| Crystal | Symmetry | System | Method | Remark | Result | experiment |
|---|---|---|---|---|---|---|
| Sr2MoO5 | C2/m | Pb substituting for Sr (6-fold site), 1 in 8 | rev-vdW-DF2+U | - | calculated largest gap near EF 3.240 eV; calculated E_LUMO − E_HOMO 3.240 eV | - |
| Hf4S2Se5Te | No. 6 | bromine dopant on a selenium site (Br_Se) (site 5 of 5), substituted fraction x = 1/10 | HSE06+D3(BJ) | - | calculated largest gap near EF 0.529 eV; calculated E_LUMO − E_HOMO 0.000 eV | - |
| hexagonal YGaO3 | No. 185 | - | HSE06 | - | calculated largest gap near EF 4.773 eV; calculated E_LUMO − E_HOMO 4.773 eV | - |
| delafossite CuInO2 | R-3m | Mn substituting for In, 1 in 7 | PBEsol+SOC | - | calculated largest gap near EF 0.582 eV; calculated E_LUMO − E_HOMO 0.000 eV | - |
| MgMnCr4Se8 | F-43m | - | PBEsol | - | calculated largest gap near EF 0.529 eV; calculated E_LUMO − E_HOMO 0.529 eV | - |
| Sr2CaI6 | - | sulfur dopant on an iodine site (S_I) (next to 2 Ca and 1 Sr) in a sheet, substituted fraction x = 1/18 | HSEsol | - | calculated largest gap near EF 2.864 eV; calculated E_LUMO − E_HOMO 2.085 eV; total magnetization of the cell 1 μB; maximum local spin moment 0.613 μB | - |
| TeO3 | No. 167 | - | HSE06 | - | calculated largest gap near EF 2.915 eV; calculated E_LUMO − E_HOMO 2.915 eV | band gap = 3.25 eV (VF3-type rhombohedral (phase I, beta-TeO3), powder) |
| orthorhombic MgSiN2 | No. 33 | molybdenum dopant on a silicon site (Mo_Si), substituted fraction x = 1/8 | HSE06 | doubtful | calculated largest gap near EF 2.441 eV | undoped MgSiN2 (Pna21): band gap = 5.6 eV (X-ray emission and absorption) |
| Ga2Te5 | No. 87 | niobium dopant on a tellurium site (Nb_Te) (3-fold site), substituted fraction x = 1/20 | HISS | - | calculated largest gap near EF 0.896 eV; calculated E_LUMO − E_HOMO 0.896 eV; total magnetization of the cell 1 μB; maximum local spin moment 0.782 μB | Ga2Te5 (I4/m): smallest direct gap = 1.36 eV (film, optical absorption corrected for scattering) |
| Nb4Rh5As5 | No. 5 | - | r2SCAN | - | calculated largest gap near EF 0.989 eV; calculated E_LUMO − E_HOMO 0.989 eV | - |
| W4Se3Te5 | No. 156 | - | DD-RSH-CAM | - | calculated largest gap near EF 1.091 eV; calculated E_LUMO − E_HOMO 1.091 eV | - |
| Sc3InS6 | No. 146 | arsenic dopant on a sulfur site (As_S) (site 2 of 2), substituted fraction x = 1/24 | DD-RSH-CAM | - | calculated largest gap near EF 1.573 eV; calculated E_LUMO − E_HOMO 1.573 eV; total magnetization of the cell 1 μB; maximum local spin moment 0.356 μB | - |